{"compound": "Y3Si6N11", "space_group": "P4bm", "system": "at 6 GPa", "method": "LDA", "computed min. direct gap [eV]": 3.018}
{"compound": "MoTiSeTe3", "space_group": "P3m1", "method": "vdW-DF-cx", "remark": "doubtful: it includes the strain energy of another functional's geometry", "formation energy [eV/atom]": -0.50}
{"compound": "Hf3S5Se", "space_group": "P3m1", "method": "PBE+D3(BJ)", "formation energy [eV/atom]": -1.64}
{"compound": "Zn2PI", "system": "2D form", "method": "PBE0@PBE", "computed band-gap energy [eV]": 2.83}
{"compound": "bismuth oxyselenide", "space_group": "I4/mmm", "method": "MACE-MPA-0 (machine-learned potential)", "remark": "without LO-TO splitting", "highest-frequency Γ mode without LO–TO splitting [cm⁻¹]": 417}
{"compound": "demicheleite-(Br) (bismuth sulfobromide)", "system": "+1.2% uniaxial strain along [010]", "method": "LDA", "remark": "doubtful", "hole effective mass (harmonic mean over directions) [mₑ]": 1.122}
{"compound": "MoSSe", "space_group": "P-6m2", "method": "PBE+D3(BJ)", "volume [Å3/atom]": 18.4}
{"compound": "ordered ZnSe0.2Te0.8", "space_group": "R3m", "method": "MACE-MPA-0 (machine-learned potential)", "bulk modulus [GPa]": 47}
{"compound": "NbTaLi2O6", "space_group": "R3", "system": "at 3 GPa", "method": "PBE", "computed band-gap energy [eV]": 4.15}
{"compound": "ordered Zr0.5Ti0.5O2", "space_group": "R-3m", "method": "PET-OMAD-S (machine-learned potential)", "volume [Å3/atom]": 10.0}
{"compound": "ZnKP", "space_group": "P6_3/mmc", "method": "HSE06@PBE", "computed min. direct gap [eV]": 1.673}
{"compound": "ordered Sc0.75Al0.25N", "space_group": "R-3m", "system": "+1% uniaxial strain along [11-20]", "method": "PET-OMAD-S (machine-learned potential)", "volume [Å3/atom]": 10.5}
{"compound": "ordered Sn1.5Ge1.5N4", "space_group": "C2", "system": "+1% uniaxial strain along [100]", "method": "PBE", "electron effective mass m* [mₑ]": 0.11}
{"compound": "hexagonal zinc selenide", "method": "PBEsol+D3", "volume [Å3/atom]": 22.3, "expt.": "volume 22.39 Å³/atom (diffraction)"}
{"compound": "LuYO3", "space_group": "P3m1", "system": "-1% biaxial strain in the (0001) plane", "method": "r2SCAN", "out-of-plane strain normal to (0001) [%]": 1.136}
{"compound": "FeBi2ScO6", "space_group": "R3", "system": "+2.4% biaxial strain in the (0001) plane", "method": "PBEsol", "magnetic moment per atom [μB/atom]": 0.50}
{"compound": "Ru5Ta4Ti", "space_group": "P4/mmm", "method": "WC", "remark": "doubtful: it includes the strain energy of another functional's geometry", "formation energy [eV/atom]": -0.38}
{"compound": "Al3SbAs2", "space_group": "P3m1", "method": "PBEsol", "remark": "doubtful", "static ε_r": 12.5}
{"compound": "germanium phosphide", "system": "2D form, +1% biaxial strain in its plane", "method": "GLLB-SC", "electron effective mass m* [mₑ]": 0.27}
{"compound": "ordered Hg0.5Cd0.5Se", "space_group": "P3m1", "method": "PET-OMAD-S (machine-learned potential)", "C44 [GPa]": 11.54, "VRH Poisson's ratio": 0.379, "polycrystalline longitudinal elastic wave velocity v_l [km/s]": 3.156, "transverse elastic wave velocity in the polycrystal [km/s]": 1.395, "θ_D from elastic constants [K]": 153.5}
{"compound": "C36 NbCo2", "space_group": "P63/mmc", "system": "+2.4% uniaxial strain along [1-100], other dimensions held", "method": "PBEsol", "density of states N(E) averaged over approximately E_F ± 0.4 eV [states/eV per atom]": 1.538, "E(ε) − E(0) [meV atom⁻¹]": 8.796, "uniaxial stress σ (positive in tension) [GPa]": 9.655}
{"compound": "ordered Mg0.5Zn0.5O", "space_group": "P-4m2", "system": "-1.2% biaxial strain in the (100) plane", "method": "PBE", "frequency of the lowest Γ-point optical mode (negative values denote imaginary frequencies) [cm⁻¹]": 179.3}
{"compound": "Al2Se2Te", "space_group": "R3m", "method": "LDA", "remark": "doubtful: it includes the strain energy of another functional's geometry", "formation energy [eV/atom]": -0.66}
{"compound": "CsRbPb2I6", "space_group": "P4/mmm", "method": "PBE", "computed min. direct gap [eV]": 1.277}